Simulation summary

GGA-PBEsol run on tetragonal Bi2 Cl1 O4 Y1 (space group P4/mmm, no. 123) finished: electron effective mass m* = 0.23 m_e
PET-OMat-S (machine-learned potential) run on triclinic Nb3 P4 Ta1 (space group P1, no. 1), Cm site ordering finished: atomic volume = 16.1 Å^3/atom
GGA-PBE run on monoclinic Al6 N5 Sb1 (space group Cm, no. 8) finished: near-Fermi-level density of states (DOS, window half-width ≈ 0.4 eV) = 0.120 states/eV per atom
HSE03 run on rhombohedral In1 Sb1 Se2 Te1 (space group R3m, no. 160), constrained to the BiSbSe₂Te lattice finished: computed smallest direct gap = 1.211 eV
HSE03 run on Cr2F3Cl3, sheet, +2.4% uniaxial strain in its plane, at right angles to a shortest lattice vector (remark: doubtful) finished: electron affinity = 4.33 eV
PET-OMAD-S (machine-learned potential) run on orthorhombic O5 Ta2 (space group Pmmn, no. 59), (001) plane strained biaxially by +1% (remark: doubtful) finished: elastic strain energy = 4.732 meV/atom, avg. in-plane stress (+ = tension) = 5.365 GPa
GGA-PBE run on SrTiO3 (space group Amm2) finished: atomic volume = 12.3 Å^3/atom [observed: SrTiO3 (Pm-3m): volume 11.91 Å³/atom (diffraction)]
r2SCAN meta-GGA run on monoclinic Hf1 Se2 (space group P2₁/c, no. 14), (100) plane strained biaxially by -2% finished: atomic volume = 22.7 Å^3/atom
r2SCAN meta-GGA run on monoclinic Hf1 O6 Sr2 Zr1 (space group P2₁/c, no. 14) finished: electron effective mass m* = 0.69 m_e
GFN1-xTB (tight binding) run on tetragonal Ni1 Si2 (space group I4/mcm, no. 140), (001) plane strained biaxially by +0.8% finished: elastic strain energy = 0.567 meV/atom, avg. in-plane stress (+ = tension) = 0.882 GPa
r2SCAN meta-GGA run on trigonal Cu2 Ga1 In1 O4 (space group P3̄m1, no. 164) finished: electron effective mass m* = 0.48 m_e
GGA-PBE run on orthorhombic Ba1 Ca1 O6 Zr2 (space group Amm2, no. 38) finished: formation energy per atom = -3.23 eV/atom